r2SCAN meta-GGA run on BaCa2Si6 [R-3] finished: density of states within about 0.4 eV of the Fermi level = 0.163 states/eV per atom, energy of mixing from BaSi2 and CaSi2 in the P-3m1 structure = 17.75 meV/atom
HSE06 hybrid DFT run on Al1 Hf2 [P-62m] finished: lowest optical phonon at the zone centre (negative if imaginary) = 106.2 cm⁻¹
PET-OMAD-S (machine-learned potential) run on C1 N2 Nb1 Ta2 [Pm] finished: shear modulus (Hill average) = 159.4 GPa, Young's modulus (Hill average) = 402.7 GPa, Poisson's ratio (Hill average) = 0.263, longitudinal speed of sound in a polycrystal = 6.448 km/s, transverse speed of sound in a polycrystal = 3.658 km/s, elastic Debye temperature = 536.6 K
PBEsol+SOC run on Cu2 I4 Ni1 [I-42m] finished: largest spin moment on one atom = 0.839 μB, largest orbital moment on one atom, in size = 0.033 μB
rVV10 run on Se6 Sn1 Ti1 Zr1 [P3m1], +0.5% [0001] uniaxial strain finished: volume = 25.4 Å³/atom
PET-OMAD-S (machine-learned potential) run on B4 Cu1 Ti3 [Pmmm] finished: shear modulus (Hill average) = 160.0 GPa, Young's modulus (Hill average) = 377.3 GPa, Poisson's ratio (Hill average) = 0.179, longitudinal speed of sound in a polycrystal = 8.761 km/s, transverse speed of sound in a polycrystal = 5.476 km/s, elastic Debye temperature = 840.9 K
r2SCAN meta-GGA run on Ba1 Na4 P2 [R-3m] finished: volume = 25.3 Å³/atom
r2SCAN meta-GGA run on SrCdF4 [I41/a] finished: formation energy = -3.35 eV/atom
DFT (PBEsol) run on C3 Si1 Ta4 [Pmm2], fixed Mo4C3Si cell finished: density of states within about 0.2 eV of the Fermi level = 0.627 states/eV per atom
r2SCAN meta-GGA run on Mg1 Rh1 Ru1 Zr1 [P4mm] finished: resistivity from phonons at 300 K (in the basal plane) = 8.581 μΩ cm, resistivity from phonons at 300 K (along c) = 7.271 μΩ cm, electron-phonon coupling constant λ = 0.175, electrons' mean free path at 300 K = 17.08 nm
DFT (PBEsol) run on Pt2CuAl [P4/mmm] finished: formation energy = -0.71 eV/atom
HLE17 run on K2 Pd3 Te4 [Fmmm] finished: hole mass (harmonic mean over directions) = 0.779 m_e
r2SCAN+D3(BJ) run on CsLi2SbBr6 [R-3] finished: volume = 35.5 Å³/atom
HSE03 run on C3 Ge1 Si2 [Cm], (001)-plane biaxial strain: +2% finished: computed band gap = 1.12 eV
PET-OMat-S (machine-learned potential) run on Ni1 P1 Ta1 [P63/mmc] finished: elastic constant C44 = 124.7 GPa, Poisson's ratio (Hill average) = 0.297, longitudinal speed of sound in a polycrystal = 5.834 km/s, transverse speed of sound in a polycrystal = 3.133 km/s, elastic Debye temperature = 437.2 K
r2SCAN meta-GGA run on Cd1 Li2 Se2 Sn1 Te2 [C2] finished: lowest optical phonon at the zone centre (negative if imaginary) = 47.89 cm⁻¹, mean electronic relative permittivity = 6.348, long-wavelength refractive index (mean over directions) = 2.520
SevenNet-l3i5 (machine-learned potential) run on VFeCoAl [F-43m] finished: volume = 11.8 Å³/atom
SevenNet-l3i5 (machine-learned potential) run on Cl6 Pb1 Rh1 [R-3m] (remark: doubtful: it relaxed to a cell whose proportions differ from the given one's by over 8%) finished: formation energy = -0.73 eV/atom
DFT (PBEsol) run on C1 Hf1 Nb1 [R3m] finished: volume = 14.8 Å³/atom
DFT-LDA run on Ca1 Ir2 Nb1 Ti1 [I-4m2] (remark: doubtful: it includes the strain energy of another functional's geometry) finished: formation energy = -0.53 eV/atom
r2SCAN meta-GGA run on Sb2 Sn1 Zn1 [I-42d], (001)-plane biaxial strain: +3.6% (remark: without LO-TO splitting) finished: highest zone-center phonon = 184 cm-1
AM05 run on Ga2 La1 Ni4 Zr1 [P-6m2] finished: volume = 15.8 Å³/atom
r2SCAN meta-GGA run on Mg2 O7 Sr1 Ti2 [Imm2], -3% strain along [100], no Poisson relaxation finished: energy relative to the unstrained cell = 10.66 meV/atom, uniaxial stress, positive in tension = -10.67 GPa
PET-OMat-S (machine-learned potential) run on Ta4FeCo [I422] finished: volume = 15.7 Å³/atom
r2SCAN meta-GGA run on ordered Al0.5Ga0.5Pd [Cmcm], fixed MgPd2Ga cell finished: electron-phonon coupling constant λ = 0.945, electrons' mean free path at 300 K = 4.617 nm
HSE12s run on Ge1 N8 Sn3 Zn4 [P1] finished: computed smallest direct gap = 2.058 eV
SCAN run on SrTiPt2Al [I-4m2] finished: density of states within about 0.2 eV of the Fermi level = 0.930 states/eV per atom
DFT (PBEsol) run on thortveitite-type In2Ge2O7, +1.5% (001) biaxial strain, out-of-plane dimension fixed finished: mean electronic relative permittivity = 4.090, long-wavelength refractive index (mean over directions) = 2.022
PBEsol+SOC run on ScSbNi2O6 [R3] (remark: not the ground state) finished: largest spin moment on one atom = 1.547 μB, largest orbital moment on one atom, in size = 0.133 μB [observed: ordered moment = 1.87 μB (for Ni, in a helical model with equal moments, at 1.7 K, by neutron diffraction, on a powder)]
rev-vdW-DF2 run on S2 Te2 W1 Zr1 [P3m1] finished: lowest optical phonon at the zone centre (negative if imaginary) = 18.38 cm⁻¹
HSE06 hybrid DFT run on Ag2 Pd3 Sn2 [R3m] finished: volume = 18.4 Å³/atom
PBEsol+SOC run on La1 Rh2 Zn3 [P6/mmm] finished: density of states within about 0.2 eV of the Fermi level = 0.499 states/eV per atom